Calculated properties

DFT (PBE) run on hexagonal Ti₂Zr (101̄0) (P6/mmm), 12.1 Å film finished: density of states within about 0.2 eV of the Fermi level = 1.416 states/eV per atom
r2SCAN meta-GGA run on NbRu2Al (Fm-3m), Hg substituting for Al, 1 in 8 finished: density of states within about 0.4 eV of the Fermi level = 0.236 states/eV per atom
PET-OMat-S (machine-learned potential) run on GeSb₂Te₄ (GST124), In substitutional on Ge (InGe) in a sheet, 1 in 4 finished: substitution energy = -0.46 eV
PBE+D3(BJ) run on triclinic Br₂NbSSe (P1̄) finished: lowest optical phonon at the zone centre (negative if imaginary) = 68.68 cm⁻¹
DFT (PBEsol) run on tetragonal GeTeZr (100) (P4/nmm), 3.8 Å film finished: calculated band gap = 0.00 eV [experimental value: bulk GeTeZr (tetragonal ZrSiS-type (PbFCl-type), P4/nmm): band gap 0 eV (metallic, no gap)]
DFT-LDA run on CeRhAs (Pnma), (010) surface, 4.3 Å film finished: electron affinity = 3.95 eV
DFT (PBE) run on InGaAl2P4 (R3m), (11-20) surface, 5.9 Å film finished: ionization potential = 5.62 eV
r2SCAN meta-GGA run on orthorhombic AsIn₃P₂ (C222), neutral In self-interstitial (Inᵢ), 24-atom cell, from the pure elements (remark: doubtful: it includes the strain energy of another functional's geometry) finished: formation energy = 3.25 eV
PET-OMat-S (machine-learned potential) run on trigonal MoNbSSe₃ (P3m1), neutral Mo-on-Nb antisite (MoNb), 24-atom cell, from the pure elements (remark: doubtful: it includes the strain energy of another functional's geometry) finished: formation energy = 0.34 eV
SevenNet-l3i5 (machine-learned potential) run on cubic CrFeNi₄S₈ (F4̄3m) finished: shear modulus (Hill average) = 20.40 GPa, Young's modulus (Hill average) = 57.76 GPa, highest zone-centre vibration of the computed cell = 375.3 cm⁻¹, energy of mixing from FeNi2S4 and CrNi2S4 in the Fd-3m structure = 10.28 meV/atom
DFT-LDA run on trigonal AlAs₆GaIn₄ (P3m1), Si substitutional on In (SiIn) (site 3 of 4), 1 in 12 finished: lattice constant a = 4.163 Å, lattice constant c = 20.25 Å, mean distance from the doped site to its 4 nearest neighbours = 2.391 Å, change in volume per atom = -0.952 %
optB86b-vdW run on Si3Ge2Sn (P3m1), neutral Si vacancy (next to 1 Si and 3 Sn), 24-atom cell, from the pure elements (remark: doubtful: it includes the strain energy of another functional's geometry) finished: formation energy = 0.81 eV
r2SCAN meta-GGA run on VNiSi (F-43m), (110) surface, 5.8 Å film (remark: doubtful) finished: density of states within about 0.2 eV of the Fermi level = 0.436 states/eV per atom, spin polarisation near the Fermi level = -12.05 %, largest spin moment on one atom = 1.411 μB
PET-OMat-S (machine-learned potential) run on monoclinic Ge₂Si₂TaTi (100) (C2), 4.3 Å film finished: surface energy = 1.38 J/m2
DFT (PBEsol) run on tetragonal Cu₂Sb₂Sr (100) (P4/nmm), 6.8 Å film finished: surface energy = 0.69 J/m2
optB88-vdW run on tetragonal Fe₂Ge₂La (100) (I4/mmm), 8.2 Å film (remark: doubtful: it includes the strain energy of another functional's geometry) finished: surface energy = 1.83 J/m2
optB88-vdW run on monoclinic HfSe₈TiZr₂ (P2/m) (remark: doubtful: the gap is so narrow that the bands may be crossed or inverted) finished: calculated smallest direct gap = 0.203 eV
PW91 run on vacancy-ordered double perovskite rubidium hexabromostannate (111), 6.1 Å film (remark: doubtful: it includes the strain energy of another functional's geometry) finished: surface energy = 0.10 J/m2
PBE+D3(BJ) run on monoclinic NbS₄Sn (P2/m) finished: lowest optical phonon at the zone centre (negative if imaginary) = 11.99 cm⁻¹
r2SCAN+rVV10 run on Mg3Zn2O5 (I4/mmm), Cd substituting for Mg (site 1 of 2), 1 in 15 finished: substitution energy = 4.13 eV
r2SCAN meta-GGA run on monoclinic CdPbSe₂SnTe (Cm) (remark: doubtful: it includes the strain energy of another functional's geometry) finished: formation energy = -0.48 eV/atom
MS2 run on HfReSi (P-62m) finished: density of states within about 0.4 eV of the Fermi level = 0.290 states/eV per atom
PET-OMAD-S (machine-learned potential) run on monoclinic AsPTa (C2/m) finished: volume = 16.7 Å³/atom
r2SCAN meta-GGA run on marcasite-type osmium diantimonide (100), 6.0 Å film finished: work function = 4.65 eV